Simulation summary

Formula & Symmetry & Case & Functional & Remark & Calculated band gap [eV] & observed \\
\hline
NiHfY & P4/nmm & - & HSE12 & - & 0.00 & - \\
ReW3MoS9Te & Cm & - & HSEsol & doubtful & 0.29 & - \\
Ga-III & I4/mmm & - & r2SCAN+rVV10 & - & 0.00 & Ga (Cmce): band gap = 0 eV (a metal, no gap) \\
GaMo2C & - & (10-10)-oriented film, ≈8 Å thick, Ga → In substitution at the outermost Ga sites & HISS & - & 0.00 & - \\
ScClI2 & C2/m & - & r2SCAN+D3(BJ) & - & 2.34 & - \\
Li2RbF3 & I4/mmm & (1 0 0) slab, film thickness 9.6 Å & HISS & - & 8.47 & - \\
GaLaTeS & Pm & - & r2SCAN & - & 1.55 & - \\
Al2PtBa & Cmcm & - & HSE12s & - & 0.00 & - \\
Mo4S5Se2Te & Pm & - & r2SCAN+D3(BJ)-ATM+SOC & - & 0.99 & - \\
Co3La3Sb & P63/m & (0001) slab, film thickness 10.6 Å & r2SCAN & - & 0.00 & - \\
K4OBr2 & I4/mmm & (1 0 0) slab, film thickness 7.7 Å & r2SCAN & - & 1.19 & - \\
layered perovskite VSr2O4 & - & (1 0 0) slab, film thickness 5.7 Å & HSE06 & - & 0.00 & VSr2O4 (I4/mmm): band gap = 0.2 eV (film, optical conductivity) \\
ordered PdSi0.5Ge2.5P2 & P1 & - & HISS & doubtful & 0.25 & - \\
AlZn2CaSi & - & (100)-oriented film, film thickness ca. 12 Å, Miller indices {100} referred to the underlying tetragonal lattice & HSE06 & - & 0.00 & - \\
Zr2Y2O7 & C2/m & (0 1 0) slab, film thickness 4.7 Å & LDA & - & 3.21 & - \\
Al6Cu3Sr2 & P-62m & (10-10) slab, film thickness 20.1 Å & v2-sregTM & - & 0.00 & - \\